Cs2GeO3 (P21/c): theory against experiment

Volume. Experiment gives 22.51 Å³/atom (diffraction). Calculations give 22.94 Å³/atom with r2SCAN.